Simulation summary

Within r²SCAN, HoAgPb (P6_3mc) is found to have a volume of 24.4 Å³ per atom.
Within r2SCAN+rVV10, C6H8N2O2 (P-1) is found to have a nearest neighbours (H–N) of 1.03 Å, a nearest neighbours (C–H) of 1.08 Å, a nearest neighbours (C–O) of 1.23 Å and a nearest neighbours (C–C) of 1.35 Å.
NaRa2ReO6 (Fm-3m) was studied in HSE, where its calculated band gap equals 3.35 eV.
Within r²SCAN, Sc8As3NS3 (R-3m) is found to have an electrons per atom (filled shells, Sc 3d) of 1.8, a band centre from the Fermi level (filled shells, Sc 3d) of -2.79 eV, an electrons per atom (filled shells, As 4s) of 1.5, a band centre from the Fermi level (filled shells, As 4s) of -11.49 eV, an electrons per atom (filled shells, As 4p) of 4.0 and a band centre from the Fermi level (filled shells, As 4p) of -3.31 eV.
Within r²SCAN, ScTi5In2 (Amm2) is found to have a nearest neighbours (Ti–Ti) of 2.80 Å, a nearest neighbours (Sc–In) of 2.95 Å and a nearest neighbours (Ti–In) of 2.96 Å.
Within r2SCAN+rVV10, CsTlGeI4 (I4mm) is found to have a nearest neighbours (Ge–I) of 2.81 Å, a nearest neighbours (Tl–I) of 3.37 Å and a nearest neighbours (Cs–I) of 3.64 Å.
YCu4In8 (I4/mmm) was studied in r²SCAN, where its energy of formation equals -0.09 eV per atom.
K3O(NO2) (I4cm) was studied in r2SCAN shifted to the HSE06 gap, where its refractive index at 589 nm (across c) equals 1.18 and its refractive index at 589 nm (along c) equals 1.50.
SmAgPb (P6_3mc) was studied in r²SCAN, where its states at the Fermi level equals 0.13 per eV per atom.
Within r²SCAN, ZrIrPdGa (I-4m2) is found to have an elastic constant (C11) of 222 GPa, an elastic constant (C12) of 190 GPa, an elastic constant (C13) of 158 GPa, an elastic constant (C33) of 293 GPa, an elastic constant (C44) of 67.7 GPa and an elastic constant (C66) of 131 GPa.
Ni6IrZn (P4/mmm) was studied in r²SCAN, where its shear modulus equals 100 GPa, its Young's modulus equals 259 GPa, its Poisson ratio equals 0.30, its density equals 11.2 g/cm³, its hydrostatic bulk modulus equals 213 GPa and its universal anisotropy index equals 0.88.
BaSrAu10 (Pmmm) was studied in r²SCAN, where its field gradient Vzz (Ba) equals 10.4 ×10²¹ V/m², its field gradient's asymmetry (Ba) equals 0.02, its quadrupole coupling size (Ba) equals 59.1 MHz, its highest NQR line (Ba) equals 29.6 MHz, its field gradient Vzz (Sr) equals 6.18 ×10²¹ V/m² and its field gradient's asymmetry (Sr) equals 0.01.
Tl2BeSnSe4 (I-4) was studied in r2SCAN+rVV10, where its field gradient Vzz (Se) equals 28.2 ×10²¹ V/m² and its field gradient's asymmetry (Se) equals 0.26.
Within r²SCAN, VMnIrGa (I-4m2) is found to have an interband ε2 (0.5 eV) of 48, an interband ε2 (0.75 eV) of 51, an interband ε2 (1 eV) of 38, an interband ε2 (1.25 eV) of 34, an interband ε2 (1.5 eV) of 28 and an interband ε2 (2 eV) of 22.
SrMgNi (Immm) was studied in r²SCAN, where its calculated band gap equals 0.00 eV.
Sc3Zr4TaN8 (R-3m) was studied in r²SCAN, where its reflectance (450 nm) equals 19 %, its reflectance (550 nm) equals 86 %, its reflectance (633 nm) equals 91 % and its reflectance (650 nm) equals 92 %.
Within r2SCAN shifted to the HSE06 gap, KNa2AlO3 (Pnma) is found to have an onset of direct absorption at 1 per μm of 5.03 eV, a calculated onset above band gap of 0.20 eV, an onset of direct absorption at 10 per μm of 6.09 eV, a direct absorption at 589 nm of 0.00 per μm and an efficiency of an ideal solar cell 0.5 μm thick by direct absorption of 0.0 %.
CaHfPt (P4/nmm) was studied in r²SCAN, where its unscreened plasma energy of free electrons equals 3.51 eV, its least unscreened plasma energy over polarisations equals 2.06 eV, its lowest plasmon equals 2.73 eV, its width of clear window above plasmon equals 0.00 eV, its sunlight absorbed by an opaque piece equals 53 % and its daylight through a 10 nm film equals 31 %.
Er2NCl3 (C2/m) was studied in r2SCAN+rVV10, where its energy of formation equals -2.55 eV per atom.
Within r2SCAN+rVV10, C12H10CuN4O4 (P2_1/c) is found to have a hole mass (along b) of 7.0 m_e, a hole mass (at 5° from [101]) of 10 m_e and a hole mass (at 22° from a) of 24 m_e.
Na7O2(PO4) (Ibam) was studied in r²SCAN, where its energy of formation equals -1.89 eV per atom.
Within r²SCAN, barium zinc germanate (BaZnGeO4) (P6_3) is found to have a bulk modulus of 77 GPa.
Within r2SCAN+rVV10, arsenic monoselenide (AsSe) (Pmma) is found to have a volume of 29.4 Å³ per atom. Measurements on AsSe (P21/c) find a volume of 26.63 Å³/atom (diffraction).
Sr2Au4In3Al (P-4m2) was studied in r²SCAN, where its reflectance (450 nm) equals 63 %, its reflectance (550 nm) equals 71 %, its reflectance (633 nm) equals 69 % and its reflectance (650 nm) equals 68 %.